* Si2Te (Cmcm), pressure: 8 GPa: DFT-HSE06 computed electronic band gap 0.00 eV
* tetragonal NbKO3: TPSSh computed electronic band gap 2.43 eV
* tetradymite (Bi2Te2S) (R-3m): HSE06+D3(BJ) computed electronic band gap 0.45 eV [observed: band gap 0.22 eV (polycrystal, from the Seebeck coefficient against temperature)]
* LaIn2BiTe6 (Cm): r2SCAN+D3(BJ) computed electronic band gap 0.59 eV
* rock salt HfN: HISS+SOC computed electronic band gap 0.00 eV [observed: band gap 0 eV (a metal, no gap)]
* Zn2Rb2OSe2 (C2/m): DFT-HSE06 computed electronic band gap 3.05 eV
* 4H-SnS2, pressure: 4.5 GPa: r2SCAN+D3(BJ) computed electronic band gap 1.18 eV [observed: SnS2 (4-layer polytype, P63mc) at ambient pressure: band gap 2.22 eV (optical absorption)]
* AcSBr (P4/nmm), +1.2% axial strain in the [001] direction: DFT-HSE06 computed electronic band gap 4.16 eV
* YLaSrF8 (C2): DFT-PBEsol (remark: doubtful: two programs disagree under PBEsol) computed electronic band gap 6.70 eV
* Li5PS (P4/mmm), [001] axis strained by +1.6%, remaining dimensions unchanged: r2SCAN+D3(BJ)-ATM computed electronic band gap 1.80 eV
* PbSe (R3m): MN12-SX computed electronic band gap 1.85 eV [observed: PbSe (halite, Fm-3m): band gap 0.27 eV]
* Li2NaSb (R3m): M11 computed electronic band gap 4.77 eV